{"formula": "YBiO3", "sg": "C2/c", "case": "Sn substituting for Bi, 1 in 8", "xc": "HSE06", "remark": "doubtful", "calculated max. energy gap near E_F [eV]": 1.611, "measured": "YBiO3 (defective fluorite-type cubic, Fm-3m): smallest direct gap = 3.6 eV (film, spectroscopic ellipsometry and optical transmission)"}
{"formula": "Cs2RbInI4", "sg": "P2/m", "case": "In-site Hg, sublattice concentration 1/4", "xc": "PBEsol", "calculated max. energy gap near E_F [eV]": 2.072, "calculated energy gap between occupied and unoccupied states [eV]": 0.121}
{"formula": "Cu2CdSiS4", "sg": "Pmn21", "case": "Zr substituting for Cd, 1 in 4", "xc": "PBEsol", "calculated max. energy gap near E_F [eV]": 1.252, "calculated energy gap between occupied and unoccupied states [eV]": 0.000, "measured": "undoped Cu2CdSiS4 (orthorhombic, Pmn21): band gap = 2.45 eV"}
{"formula": "RhF3", "sg": "Fd-3m", "case": "F-site O, doped with 4.17% oxygen", "xc": "PBEsol", "calculated max. energy gap near E_F [eV]": 0.394, "calculated energy gap between occupied and unoccupied states [eV]": 0.394}
{"formula": "Li2BaSiTe4", "sg": "I-42m", "xc": "SCAN0", "calculated max. energy gap near E_F [eV]": 2.265, "calculated energy gap between occupied and unoccupied states [eV]": 2.265}
{"formula": "Ge3N4", "sg": "I41/amd", "case": "Ge-site Fe (4-fold site), sublattice concentration 1/12", "xc": "HSE06", "calculated max. energy gap near E_F [eV]": 1.419, "calculated energy gap between occupied and unoccupied states [eV]": 0.000, "total spin moment m_s of the cell [μ_B]": 4, "highest spin moment of any atom [μ_B]": 3.768}
{"formula": "In2B25P27", "sg": "R3m", "case": "distant dopant pair", "xc": "vdW-DF3-opt2", "calculated max. energy gap near E_F [eV]": 0.896, "calculated energy gap between occupied and unoccupied states [eV]": 0.896}
{"formula": "KH2CoPO5", "sg": "Pmn21", "case": "neutral antisite P on the Co sublattice, 40 atoms per supercell", "xc": "GW (G0W0 from r2SCAN)", "remark": "doubtful", "calculated max. energy gap near E_F [eV]": 1.526}
{"formula": "RbTaP2O8", "sg": "C2/m", "xc": "DD-r2SCANH", "calculated max. energy gap near E_F [eV]": 7.175, "calculated energy gap between occupied and unoccupied states [eV]": 7.175}
{"formula": "Cs3Y3Zn3BiSe8", "sg": "Cmcm", "case": "distant dopant pair", "xc": "SOGGA", "remark": "doubtful", "calculated max. energy gap near E_F [eV]": 1.171}
{"formula": "Ag2In2SeTe3", "sg": "C2", "case": "In-site Si, sublattice concentration 1/8", "xc": "HSE06", "calculated max. energy gap near E_F [eV]": 0.752, "calculated energy gap between occupied and unoccupied states [eV]": 0.000}
{"formula": "Na6CoSe4", "sg": "P63mc", "case": "neutral vacancy on the Na sublattice (16-fold site), 44 atoms per supercell", "xc": "CAM-B3LYP", "calculated max. energy gap near E_F [eV]": 3.012, "calculated energy gap between occupied and unoccupied states [eV]": 0.859, "total spin moment m_s of the cell [μ_B]": 11, "highest spin moment of any atom [μ_B]": 2.559}
{"formula": "MnCl4", "sg": "P2/c", "case": "neutral vacancy on the Cl sublattice (1-fold site), 30 atoms per supercell", "xc": "DD-r2SCANH", "calculated max. energy gap near E_F [eV]": 1.971, "calculated energy gap between occupied and unoccupied states [eV]": 1.971, "total spin moment m_s of the cell [μ_B]": 19, "highest spin moment of any atom [μ_B]": 3.746}
{"formula": "Fr4AuCl3", "sg": "Cmmm", "xc": "RS-DDH", "calculated max. energy gap near E_F [eV]": 4.873, "calculated energy gap between occupied and unoccupied states [eV]": 4.873}
{"formula": "TiPt2S5Se", "sg": "P3m1", "xc": "HSE06+D3(BJ)", "calculated max. energy gap near E_F [eV]": 0.337, "calculated energy gap between occupied and unoccupied states [eV]": 0.337}
{"formula": "rock-salt YN", "sg": "Fm-3m", "xc": "HSE06", "calculated max. energy gap near E_F [eV]": 1.107, "calculated energy gap between occupied and unoccupied states [eV]": 1.107, "measured": "band gap = 1.5 eV"}